compound & symmetry & case & functional & result & experiment \\
\hline
Mg (magnesium metal) & R-3m, no. 166 & (0001) surface, 13.1 Å film & DFT-LDA & electronic density of states near the Fermi level (within about 0.2 eV) 0.419 states/eV per atom & - \\
NbReGe$_4$ & C2/m, no. 12 & (100) surface, 8.3 Å film & DFT (PBEsol) & electronic density of states near the Fermi level (within about 0.2 eV) 0.665 states/eV per atom & - \\
ZrTi$_2$ & P6/mmm, no. 191 & (10-10) surface, 16.1 Å film & WC & electronic density of states near the Fermi level (within about 0.2 eV) 1.343 states/eV per atom & - \\
Co (cobalt) & Fm-3m, no. 225 & - & PW91 & electronic density of states near the Fermi level (within about 0.2 eV) 1.130 states/eV per atom; Fermi velocity averaged over the Fermi surface 3.786 10⁵ m/s; spin polarisation near the Fermi level -73.47 %; maximum local spin moment 1.664 μ_B & Co (cubic close-packed (fcc), nanocrystalline, Fm-3m): ordered moment = 1.8 μB (film, 21.6 nm, for Co, 300 K, SQUID magnetometry) \\
NiSi (nickel monosilicide) & Pmmn, no. 59 & (010) surface, 14.6 Å film & DFT (PBEsol) & electronic density of states near the Fermi level (within about 0.2 eV) 0.322 states/eV per atom & - \\
fluorite-type CoSi2 & Fm-3m & (111) surface, 12.3 Å film & DFT (PBEsol) & electronic density of states near the Fermi level (within about 0.2 eV) 0.526 states/eV per atom & - \\
S & Pm-3m & (11-20) surface, 12.5 Å film & PBEsol+D3(BJ) & electronic density of states near the Fermi level (within about 0.2 eV) 0.469 states/eV per atom & - \\
Fe$_3$CoNi$_3$ & Imm2, no. 44 & (100) surface, 3.7 Å film & DFT (PBEsol) & electronic density of states near the Fermi level (within about 0.2 eV) 1.229 states/eV per atom; spin polarisation near the Fermi level -71.74 %; maximum local spin moment 2.819 μ_B & - \\